compound	symmetry	case	functional	remark	result	experimental value
rock-salt CdSe	-	-	PBEsol	doubtful	volume 22.2 Å³/atom	CdSe (P63mc): volume = 28.05 Å³/atom (diffraction)
BiSb3Te6	-	sheet, +0.5% biaxial strain in its plane	PBE+D3(BJ)	-	electron affinity 4.37 eV	-
AlGa	Pnma	-	r2SCAN	-	volume 17.8 Å³/atom	-
Sc3FeC4	#71	-	optB86b-vdW	-	density of states within about 0.2 eV of the Fermi level 0.380 states/eV per atom; spin polarisation near the Fermi level -10.70 %; largest spin moment on one atom 0.511 μB	-
PtCuAl	#74	-	PET-OMat-S (machine-learned potential)	-	bulk modulus 154 GPa	-
InGaN2	Cm	+0.8% uniaxial strain along [100]	PBE	-	calculated band gap 0.31 eV	In0.5Ga0.5N (alloy, wurtzite, P63mc): band gap = 1.75 eV (film, 295 K, optical absorption)
InGaSe2	-	free-standing 2D crystal	PBE	-	hole mass (harmonic mean over directions) 3.176 m_e	-
Hf3MoN2	#44	-	LDA	-	density 12.93 g/cm³; mean distance to the nearest neighbour 2.116 Å; lattice constant a 4.239 Å; lattice constant b 4.460 Å; lattice constant c 8.963 Å; mean distance from the Hf site to its 3 nearest neighbours 2.174 Å	-
CaH2	Fm-3m	-	vdW-DF-C09	-	volume 13.0 Å³/atom	CaH2 (Pnma): volume = 12.25 Å³/atom (150 K, diffraction)
HfSnO4	#13	-	PBEsol	-	volume 12.0 Å³/atom	-
Se2S	#5	(001) biaxial strain, ε = -3%	r2SCAN+rVV10	-	volume 24.9 Å³/atom	-
K3Ca2SbO6	#70	-1.2% uniaxial strain parallel to [010]	LDA	-	calculated band gap 2.72 eV	-